According to r²SCAN+U, Ag2Fe2ZrO5 (P-1) has an E_form of -1.9 eV per atom.
According to r²SCAN+DMFT at 600 K with a fixed double counting, Ba2NbMoO6 (Pm-3m) (double counting: fixed, bands: r2scan, kelvin: 600) has a spectral weight on magnetic ions normalised to the total at the poorer edge of the DMFT energy gap, assigned 0 if there is no gap or a broad band sets it of 0.00 %.
At the r²SCAN+U level, Fe3InRh2O9 (R-3c) shows an E_form of -1.5 eV per atom.
According to DFT (r2SCAN), Li3Mn4N4 (I-42m) has a bulk elastic modulus of 114 GPa.
At the DFT (r2SCAN) level, the (10-11) surface of Mg19SiN10S2 (P63/mmc) (remark: may be polar) shows a surface energy σ of 1.4 J/m2.
At the r²SCAN+rVV10 level, a (01-12)-oriented surface of SnTeS4 (P-3m1) shows a surface energy σ of 0.4 J/m2.
When Y2V2O7 (Fd-3m) is measured, the Curie temperature is 68 K (on a bulk sample). At the HSE06 fit to orders, Monte Carlo level, Y2V2O7 (Fd-3m) shows a Curie temperature from HSE06 energy mapping of 36 K.
According to r²SCAN+U, Li4SrLa15Co4O32 (C2) has a mass density of 6.71 g/cc and a formation energy with respect to competing phases of -7 meV/atom.
According to r²SCAN+rVV10, Co2NiP (I-4) has a V/N of 11 Å3/atom.
According to HSE06+D3, VOSe (C2/m) has a total magnetic moment per atom of 0.4 μB/atom.
Experimentally, TaN (phase not stated) has a formation enthalpy of -252.3 kJ/mol (298 K). According to DFT (r2SCAN), TaN (P3m1) has an E_form of -1.3 eV per atom.
According to DFT (r2SCAN), SrRh2Se4 (P2/c) has an E_form of -0.9 eV per atom.